DFT results

## BiCu3S3 (R-3), +0.8% biaxial strain in the (0001) plane
PBE results
calculated band gap: 0.5 eV
experimental value: unstrained BiCu3S3 (P212121): optical gap 1.2 eV (direct forbidden Tauc fit, optical absorption)

## Co3InN (Pm-3m), +2% uniaxial strain along [111]
PBE results
lattice constant a: 3.864 Å
ρ: 8.802 g/cc
average nearest-neighbor distance ⟨dNN⟩: 2.087 Å
minimum first-shell distance around N: 1.932 Å
distance from N to its farthest first-shell neighbor: 1.932 Å
avg. transverse strain εT: -0.580 %
experimental value: unstrained Co3InN (Pm-3m): a = 3.854 Å (powder diffraction)

## orthorhombic CaCO3 (Pnma, No. 62), -1.6% biaxial strain in the (001) plane
PBEsol results
volume per atom: 12 Å3/atom
experimental value: unstrained CaCO3 (Pnma): volume 11.35 Å³/atom (diffraction)

## rhombohedral NbTaLi2O6 (R-3, No. 148), -1% uniaxial strain along [11-20]
PBEsol results
E_strain: 0.855 meV per atom
longitudinal stress in uniaxial tension (+) or compression (−): -2.208 GPa

## monoclinic SnAuIn3 (Cm, No. 8)
PBEsol results
minimum first-shell distance around Sn: 3.118 Å
distance from Sn to its farthest first-shell neighbor: 3.498 Å

## cubic ordered GaAs0.25P0.75 (P-43m, No. 215)
GFN1-xTB (tight binding) results
volume per atom: 23 Å3/atom

## W3MoSe8 (P-6m2)
rev-vdW-DF2 results
volume per atom: 21 Å3/atom

## monoclinic In5Co2Zr4 (P2/m, No. 10), +3% biaxial strain in the (001) plane
PBEsol results
volume per atom: 20 Å3/atom

## MnRuPt4Al2 (R-3m)
PET-OMat-S (machine-learned potential) results
volume per atom: 15 Å3/atom

## rhombohedral InYO3 (R32, No. 155)
PBE results
calculated band gap: 2.5 eV
experimental value: InYO3 (P63cm): band gap 3.8 eV (powder, diffuse reflectance edge)

## trigonal MgSiN2 (P3m1, No. 156), +1.5% biaxial strain in the (0001) plane, other dimensions held
PBE results
E_strain: 5.707 meV per atom
mean in-plane stress σ∥ (positive = tensile): 5.404 GPa

## trigonal LuYLa2O6 (P3m1, No. 156), -3% biaxial strain in the (0001) plane
PBE results
hole eff. mass (directional harmonic avg.): 1.651 m_e
E_strain: 20.83 meV per atom
mean in-plane stress σ∥ (positive = tensile): -7.713 GPa

## cubic Al2RuTi (Fm-3m, No. 225), at 4.5 GPa
PBEsol results
volume per atom: 14 Å3/atom

## MoReS3Se (P3m1)
MACE-MPA-0 (machine-learned potential) results
remark: doubtful: it includes the strain energy of another functional's geometry
heat of formation: -0.5 eV per atom

## orthorhombic AlCu4Eu4Mg15 (Cmmm, No. 65)
PBE+U results
lattice constant a: 13.23 Å
unit-cell parameter b: 19.74 Å
c-axis lattice parameter: 4.373 Å

## tetragonal Cu4KO3 (P4/mmm, No. 123)
MACE-MPA-0 (machine-learned potential) results
lowest optical-branch frequency at the BZ center (negative for an imaginary mode): -167.9 1/cm

## BP, isolated sheet
PBE results
ionization potential: 5.2 eV

## hexagonal Fe6NbGe6 (P6/mmm, No. 191), spins alternating (0001) planes
r2SCAN+rVV10 results
N(E) within ~0.4 eV of EF: 0.376 states/eV per atom
largest single-site spin moment (m_max): 2.502 μ_B
experimental value: Fe6NbGe6 (P6/mmm): ordered moment 2.05 μB (for Fe, 2 K, powder neutron diffraction)

## cubic FeCo3 (Pm-3m, No. 221)
PBE results
bulk elastic modulus: 204 GPa

## MgCdZn2O4 (Amm2)
PBEsol results
distance from Cd to its farthest first-shell neighbor: 2.224 Å

## SrZn2P2 (P-3m1), +1.5% shear strain between [11-20] and [0001]
PBEsol results
lowest optical-branch frequency at the BZ center (negative for an imaginary mode): 81.35 1/cm

## monoclinic MnGeSb2TeSe4 (Cm, No. 8)
r2SCAN results
largest single-site spin moment (m_max): 4.424 μ_B

## monoclinic ordered Ga0.5Al0.5N (Pm, No. 6), +1.2% biaxial strain in the (010) plane
PET-MAD-S 1.6 (machine-learned potential) results
E_strain: 3.945 meV per atom
mean in-plane stress σ∥ (positive = tensile): 4.782 GPa

## tetragonal ordered PtGe0.5Si0.5 (P4/mmm, No. 123)
PBE results
volume per atom: 16 Å3/atom